Simulation summary

crystal & space group & system & functional & cell volume per atom [Å^3/atom] & experiment \\
\hline
monoclinic PdNi$_3$Si$_4$ & Pm & +3% equibiaxial strain in (001) & PBEsol & 12.9 & - \\
BaSrBi4O12 & P2/m & - & PBE & 17.5 & - \\
K5SrCaP3 & I-4m2 & - & PET-OMat-S+D3(BJ) (machine-learned potential) & 31.4 & - \\
GaSc3N4 & Pmm2 & at 4 GPa & SevenNet-l3i5 (machine-learned potential) & 12.7 & - \\
antifluorite Rb$_2$S & - & - & CHGNet 0.3.0 (machine-learned potential) & 39.8 & volume 37.31 Å³/atom (diffraction) \\
cubic ZnAl & Pm$\bar{3}$m & - & PBEsol & 15.6 & - \\
rhombohedral Cd$_2$Zn$_3$S$_3$Se$_2$ & R3m & -1.6% equibiaxial strain in (0001) & Stillinger-Weber (force field) & 22.5 & - \\
hexagonal La$_2$Ni$_8$AlGa & P$\bar{6}$m2 & - & PET-OMat-S (machine-learned potential) & 15.0 & - \\
B2 ScRu & - & +3% axial strain in the [110] direction & PW91 & 16.7 & unstrained ScRu (Pm-3m): volume 16.43 Å³/atom (diffraction) \\
KB2C6 & Amm2 & +1.5% uniaxial strain along [010] & PBE & 14.2 & - \\
monoclinic Al$_4$SbPAs$_2$ & Pm & -2% equibiaxial strain in (001) & PBEsol & 23.1 & - \\
hexagonal ordered Sn$_{1.5}$Ge$_{0.5}$C & P6$_3$mc & +3% equibiaxial strain in (11$\bar{2}$0) & PET-OMAD-S (machine-learned potential) & 20.0 & - \\